Calculated properties

Compound & Space group & System & Functional & Remark & net magnetization [Bohr magnetons per atom] & experimental value \\
\hline
Zn$_8$NbMn$_3$ & P3m1, #156 & - & vdW-DF2 & doubtful: the result may owe much to the strain of another method's geometry & 0.6 & - \\
CoBaO$_2$ & Cmme, #67 & - & DFT-HSE06 & - & 0.0 & - \\
FePtPdTe$_6$ & P312, #149 & - & HSEsol & - & 0.0 & - \\
WNi7 & Fm-3m & - & DFT-r2SCAN & doubtful & 0.2 & - \\
UNiSn2 & P4/nmm & - & r2SCAN+SOC & not the ground state & 0.6 & - \\
NiMnSe$_2$O$_8$ & P$\bar{3}$m1, #164 & - & PBEsol+U & not the ground state & 0.6 & - \\
NiFe$_3$ & Immm, #71 & on the lattice of Fe3Pt & DFT (LDA) & - & 2.2 & - \\
MnIr3 & Cmcm & - & DFT-HSE06 & - & 0.0 & - \\
VPtAl & P63/mmc & - & DFT-r2SCAN & - & 0.8 & - \\
Fe3Sn & P63/mmc & spins parallel & SOGGA & - & 1.6 & Fe3Sn (P63/mmc): saturation moment per atom = 1.7 μB (single crystal, 2 K, SQUID magnetometry) \\
MnFeCo20Pt2 & Amm2 & - & BEEF-vdW & - & 1.6 & - \\
Fe$_3$As$_2$O$_8$ & P$\bar{1}$, #2 & +2% biaxial strain in the (001) plane, other dimensions held & r2SCAN+rVV10 & - & 0.9 & - \\